| formula | space group | system | expt. | theory | result |
|---|---|---|---|---|---|
| Ti2SiGe | P-6m2 | -1% biaxial strain in the (11-20) plane | - | PBEsol | lattice constant a 3.464 Å; lattice constant c 6.401 Å; density 4.841 g/cm³; mean distance to the nearest neighbour 2.558 Å; shortest distance from Ti to its first shell of neighbours 2.547 Å; longest distance from Ti to its first shell of neighbours 2.594 Å |
| TiCrCN | #47 | - | - | PBEsol | lattice constant a 2.941 Å; lattice constant b 3.007 Å; lattice constant c 4.130 Å; density 5.723 g/cm³; mean distance to the nearest neighbour 2.065 Å; shortest distance from Cr to its first shell of neighbours 2.065 Å |
| WTiO5 | #31 | - | - | PBE | lattice constant a 3.802 Å; lattice constant b 3.940 Å; lattice constant c 12.65 Å; density 5.462 g/cm³; mean distance to the nearest neighbour 1.807 Å; shortest distance from O to its first shell of neighbours 1.687 Å |
| Mn3SnLi2O8 | #9 | - | - | PBE+U | lattice constant a 5.819 Å; lattice constant b 10.63 Å; lattice constant c 9.771 Å; β of the conventional cell 90.10 ° |
| ordered Cd0.625Hg0.375S0.5Se0.5 | #160 | - | - | PBE | lattice constant a 4.307 Å; lattice constant c 84.51 Å; density 5.900 g/cm³; mean distance to the nearest neighbour 2.619 Å |
| Au | #229 | - | - | PBEsol | lattice constant a 3.243 Å |
| ThCr2Si2-type Ni2BaAs2 | - | - | a = 4.141, c = 11.642 Å (single crystal, 295 K, single-crystal X-ray diffraction) | PBE | lattice constant a 4.158 Å; lattice constant c 11.86 Å; density 6.554 g/cm³; mean distance to the nearest neighbour 2.587 Å; shortest distance from As to its first shell of neighbours 2.367 Å; longest distance from As to its first shell of neighbours 2.367 Å |
| Pt2Co3Fe5 | #123 | biaxially strained by -1% in the (001) plane | - | PBEsol | lattice constant a 2.703 Å; lattice constant c 16.27 Å; density 11.83 g/cm³; mean distance to the nearest neighbour 2.483 Å; shortest distance from Fe to its first shell of neighbours 2.382 Å; longest distance from Fe to its first shell of neighbours 2.968 Å |
| ordered BaTi0.5Zr0.5O3 | #123 | - | - | PBEsol | lattice constant a 4.106 Å; lattice constant c 8.141 Å; density 6.169 g/cm³; mean distance to the nearest neighbour 2.175 Å; shortest distance from Ba to its first shell of neighbours 2.832 Å; longest distance from Ba to its first shell of neighbours 2.951 Å |
| Sc2O3 | #160 | - | Sc2O3 (Ia-3): density = 3.88 g/cm³ | PBEsol | lattice constant a 3.386 Å; lattice constant c 18.23 Å; density 3.795 g/cm³; mean distance to the nearest neighbour 2.041 Å; shortest distance from Sc to its first shell of neighbours 1.966 Å; longest distance from Sc to its first shell of neighbours 2.237 Å |
| ordered Sn0.75Si0.75Ge0.5C | #156 | - | - | rev-vdW-DF2 | lattice constant a 3.354 Å; lattice constant c 20.73 Å; density 5.212 g/cm³; mean distance to the nearest neighbour 2.086 Å |
| ordered Ga0.5Al0.5BN2 | #156 | - | - | PBE+D3(BJ) | lattice constant a 2.757 Å; lattice constant c 23.29 Å; density 3.777 g/cm³; mean distance to the nearest neighbour 1.689 Å |